Computed values

Formula  Symmetry  Case  Functional  Remark  Result  experiment
α-quartz silica  -  +1.6% biaxial strain in the (0001) plane, other dimensions held  DFT (PBE)  -  calculated E_g^dir 5.894 eV  unstrained SiO2 (P42/mnm): optical gap = 8.75 eV (single crystal, 290 K, optical absorption threshold)
BaGeCO  P3m1  -  HSE06 hybrid DFT  -  calculated energy gap 1.4 eV  -
trigonal HfWCN  P3m1, No. 156  +1.5% uniaxial strain along [0001]  DFT (PBEsol)  -  density of states within about 0.2 eV of the Fermi energy 0.388 states/eV per atom; average electron speed at the Fermi level 3.533 10⁵ m/s; strain energy per atom 5.478 meV per atom; uniaxial stress σ (positive in tension) 10.83 GPa  -
CdSn3O4  -  isolated sheet, -1% uniaxial strain in its plane, at right angles to a shortest lattice vector  DFT (PBEsol)  -  strain energy per atom 0.935 meV per atom; in-plane uniaxial stress (+ tensile, − compressive) -0.648 N/m  -
monoclinic Hf2VN3  P21/m, No. 11  spins alternating (010) planes  DFT (PBEsol)  -  density of states within about 0.4 eV of the Fermi energy 0.447 states/eV per atom; max. atomic spin moment m_s 0.600 μ_B; total energy referenced to the ferromagnetically initialised calculation -28.77 meV per V atom  -
tetragonal GaAl2  I4/mmm, No. 139  -0.8% uniaxial strain along [100]  PET-OMat-S (machine-learned potential)  -  volume per atom 17 Å³/atom  -
FeCrSi2  P21  +3% uniaxial strain along [100], other dimensions held  rSCAN  -  net spin moment 0.5 μ_B/atom  -
In2GaAl3N6  Cm  -2.4% biaxial strain in the (001) plane  MACE-MPA-0 (machine-learned potential)  -  volume per atom 12 Å³/atom  -
monoclinic ordered MoS0.25Se1.75  Pm, No. 6  -  r²SCAN+D3(BJ)  -  reciprocal of the direction-averaged inverse hole effective mass 0.900 m_e  -
tetragonal CaIn2Si2  P4mm, No. 99  -1% biaxial strain in the (001) plane  AM05  doubtful  density of states within about 0.2 eV of the Fermi energy 0.155 states/eV per atom  -
hexagonal ordered Ta0.5Nb0.5N  P-6m2, No. 187  at 3 GPa  revPBE  -  calculated energy gap 0.0 eV  -
wurtzite cadmium telluride  P63mc, No. 186  -  r2SCAN meta-GGA  -  VRH shear modulus G 13.59 GPa; Hill Young's modulus E_H 36.65 GPa; c11 59.14 GPa; c12 33.17 GPa; c13 27.01 GPa  CdTe (F-43m): shear modulus = 14 GPa (polycrystal, 298 K); CdTe (zincblende, F-43m): Young's modulus = 37 GPa
rhombohedral ScGaAlInO6  R3, No. 146  -  RPBE  -  calculated energy gap 3.1 eV  -
rhombohedral Ga6AlAs3Sb4  R3m, No. 160  -  DFT (PBE)  -  density of states within about 0.4 eV of the Fermi energy 0.054 states/eV per atom  -
orthorhombic SiSe2 (silicon diselenide)  Ibam, No. 72  -1.5% biaxial strain in the (100) plane  HSE06@PBE  -  calculated energy gap 2.3 eV  unstrained SiSe2 (phase not stated): band gap = 2.4 eV
orthorhombic copper(II) selenide  -  -  PET-OMAD-S (machine-learned potential)  doubtful: it includes the strain energy of another functional's geometry  formation energy from the elements -0.1 eV per atom  formation enthalpy = -36.8 kJ/mol (β, 298 K)